1. S3 Te1 Zr2 (P3m1), (0001) plane strained biaxially by -1.5%: PBE+D3(BJ) volume 22.8 Å^3/atom
2. L11 CoPt (R-3m): GGA-PBE total magnetic moment per atom 1.06 μB/atom; vs experiment: CoPt (L1_0, P4/mmm): saturation moment per atom 0.95 μB (sample only partially ordered, neutron diffraction)
3. Ge1 Hf1 O6 Zn2 (R3), (0001) plane strained biaxially by +0.8%: HSE calculated bandgap energy 4.52 eV
4. N6 Nb5 Zr1 (Cmmm), external pressure of 3 GPa: PET-MAD-S 1.6 (machine-learned potential) volume 11.0 Å^3/atom
5. orthorhombic TlI: rev-vdW-DF2 volume 39.0 Å^3/atom; vs experiment: volume 38.86 Å³/atom (diffraction)
6. Au1 Mn2 Zn1 (P4/mmm), +0.75% axial strain in the [110] direction: SevenNet-0 (machine-learned potential) (remark: not the ground state) volume 15.9 Å^3/atom
7. F6 In1 Rb2 Sc1 (Fm-3m): r²SCAN (remark: doubtful: it includes the strain energy of another functional's geometry) ΔEf -3.27 eV per atom
8. Cd1 S2 Zn1 (P6_3mc), P3m1 configuration, 50% heteroatomic pairs: PET-MAD-S 1.6 (machine-learned potential) energy per atom referenced to the P3m1-ordered phase with 25% unlike pairs 2.102 meV/atom